DFT results

hexagonal Rb3Sb (-1.2% (0001) biaxial strain) was studied in CHGNet 0.3.0 (machine-learned potential), where its volume per atom equals 49 A^3/atom.
ordered CdTe0.5Se0.5 [P-4m2] (-1.2% (110) biaxial strain) was studied in PBEsol, where its volume per atom equals 31 A^3/atom.
Within LDA, Ge3N4 [I-43d] is found to have a volume per atom of 11 A^3/atom.
Ni2Al [P-3m1] was studied in r²SCAN, where its volume per atom equals 11 A^3/atom.
Within Stillinger-Weber (force field), Cd5S2SeTe2 [R3m] (-1% (0001) biaxial strain) is found to have a volume per atom of 28 A^3/atom.
CoPdSbAs [Pmm2] (+2.4% biaxial strain in the (001) plane) was studied in PET-OMAD-S (machine-learned potential), where its volume per atom equals 17 A^3/atom.
Within LDA, CsAlSiO4 [Pna21] is found to have a volume per atom of 15 A^3/atom. In the lab, it shows a volume of 16.22 Å³/atom (diffraction).
Within Tersoff (force field), hexagonal-diamond Ge (+2.4% (0001) biaxial strain) is found to have a volume per atom of 24 A^3/atom. As measured, unstrained Ge (Fd-3m) has a volume of 22.64 Å³/atom (298 K, diffraction).